DFT results

According to PET-MAD-S 1.6 (machine-learned potential), InAsSSe3 in No. 1 has a volume of 29.1 Å³/atom.

According to HISS, Na3La3S3Te2Se in No. 8 has a volume of 29.0 Å³/atom.

At the DFT-PBEsol level, KTlPb2Cl6 in No. 146 (+2% (10-10) biaxial strain) shows a calculated smallest direct gap of 2.834 eV.

At the SevenNet-0+D3(BJ) (machine-learned potential) level, Sr2Ca2Cd2As2SbP in No. 8 shows a formation energy of -0.95 eV/atom.

According to DFT-PBEsol, BaSr2As2 in No. 164 has a density of 4.392 g/cm³, a mean distance to the nearest neighbour of 3.145 Å, a lattice constant a of 5.094 Å, a lattice constant c of 7.778 Å and a mean distance from the As site to its 8 nearest neighbours of 3.424 Å.

According to DFT-r2SCAN, Pt in Fm-3m (+2.25% biaxial strain in the (111) plane, other dimensions held) has a resistivity times mean free path, ρλ (along c) of 3.406 10⁻¹⁶ Ω m², an energy relative to the unstrained cell of 25.78 meV/atom and a mean in-plane stress, positive in tension of 11.19 GPa.

According to AM05, Co2MnNiB2 in No. 42 ([001], [100] shear strain component = +1.5%) has a density of states within about 0.2 eV of the Fermi level of 0.994 states/eV per atom, a spin polarisation near the Fermi level of -38.31 % and a largest spin moment on one atom of 2.445 μB.

According to DFT-r2SCAN, Ba2GaTaO6 in Fm-3m has a lowest optical phonon at the zone centre (negative if imaginary) of 131.9 cm⁻¹, a mean electronic relative permittivity of 4.493, a long-wavelength refractive index (mean over directions) of 2.120 and a birefringence (extraordinary less ordinary index) of 0.000.

According to WC, Zn4S2SeTe in Amm2 has a formation energy of -0.62 eV/atom.

At the DFT-r2SCAN level, Ra4SrO5 in I4/m shows a density of 8.018 g/cm³, a mean distance to the nearest neighbour of 2.695 Å, a lattice constant a of 8.885 Å, a lattice constant c of 5.623 Å and a mean distance from the Ra site to its 6 nearest neighbours of 2.848 Å.

According to DFT-r2SCAN, Mg4Zn2GeO8 in No. 139 has a volume of 10.0 Å³/atom.

At the LAK level, SnPbGeCSi8 in P1 (remark: doubtful: it includes the strain energy of another functional's geometry) shows a formation energy of 0.30 eV/atom.

According to DFT (LDA), Li2ClI in No. 122 (remark: doubtful: it includes the strain energy of another functional's geometry) has a formation energy of -1.72 eV/atom.

At the DFT (LDA) level, VWNbRu in No. 216 shows a density of states within about 0.2 eV of the Fermi level of 0.681 states/eV per atom, a shear modulus (Hill average) of 119.7 GPa, a Young's modulus (Hill average) of 313.5 GPa, an elastic constant C11 of 482.2 GPa, an elastic constant C12 of 171.1 GPa and an elastic constant C44 of 100.3 GPa.

According to r2SCANh, In2ZrF6 in No. 164 (-1.2% (0001) biaxial strain) has a calculated band gap of 3.91 eV.

At the WC level, HgMoO4 in No. 15 (+0.8% axial strain in the [100] direction) shows a volume of 13.2 Å³/atom. Measurements on unstrained HgMoO4 (C2/c) find a volume of 13.58 Å³/atom (diffraction).

According to PET-OMat-S (machine-learned potential), SrSb2 in No. 11 has a volume of 32.5 Å³/atom.

At the r2SCAN+D3(BJ)-ATM level, K2MgSnS4 in No. 121 (in the K2MgGeS4 lattice) (remark: without LO-TO splitting) shows a highest zone-center phonon of 397 cm-1.

At the DFT-HSE06 level, Nb2WCN2 in No. 6 shows a calculated band gap of 0.00 eV.

According to DFT-PBEsol, VPd3 in Pm-3m (+2.4% biaxial strain in the (111) plane) (remark: not the ground state) has a volume of 14.6 Å³/atom. Experiment gives unstrained VPd3 (I4/mmm) a volume of 14.34 Å³/atom (diffraction).

According to DFT-PBEsol, Mg3CdTeS3 in No. 160 (+1% axial strain in the [11-20] direction) has a volume of 25.5 Å³/atom.

According to DFT-HSE06, CsNa2Bi in No. 59 (-1.5% axial strain in the [010] direction) has a calculated band gap of 0.37 eV.

According to AK13, CsIrSe2 in No. 164 (in the CsIrS2 lattice) has a calculated smallest direct gap of 1.871 eV.

At the EAM (force field) level, PdPt3Ag4 in No. 21 shows a transverse speed of sound in a polycrystal of 1.884 km/s and an elastic Debye temperature of 254.7 K.

According to HISS, V3S3SeTe2 in Cm has a magnetic moment of 0.33 μB/atom.

At the SCAN+rVV10 level, SnZnS2 in No. 186 shows a hole mass (harmonic mean over directions) of 0.500 m_e.

According to GAM, Pd2AgAs in Fm-3m has an elastic constant C44 of 42.49 GPa, a Poisson's ratio (Hill average) of 0.375, a longitudinal speed of sound in a polycrystal of 3.757 km/s, a transverse speed of sound in a polycrystal of 1.681 km/s and an elastic Debye temperature of 221.1 K.

At the PBEsol+SOC level, PdCo8 in I4/mmm (+3% biaxial strain in the (001) plane, other dimensions held) shows a density of states within about 0.2 eV of the Fermi level of 1.232 states/eV per atom, a largest spin moment on one atom of 1.750 μB and a largest orbital moment on one atom, in size of 0.088 μB.

At the DFT (LDA) level, KGaO2 in I-42d (remark: without LO-TO splitting) shows a highest zone-center phonon of 752 cm-1.

According to HSE06@PBE, Nowotny–Juza LiZnN (+1% axial strain in the [111] direction) has a calculated smallest direct gap of 1.882 eV. Experiment gives unstrained LiZnN (F-43m) a band gap of 1.91 eV (at an unstated temperature).

According to DFT-PBEsol, VIrPd in P63/mmc (on the lattice of VIrCo) has a lowest optical phonon at the zone centre (negative if imaginary) of 120.0 cm⁻¹.

At the r2SCANh level, Mg2Zn5STe6 in No. 160 shows a calculated band gap of 1.51 eV.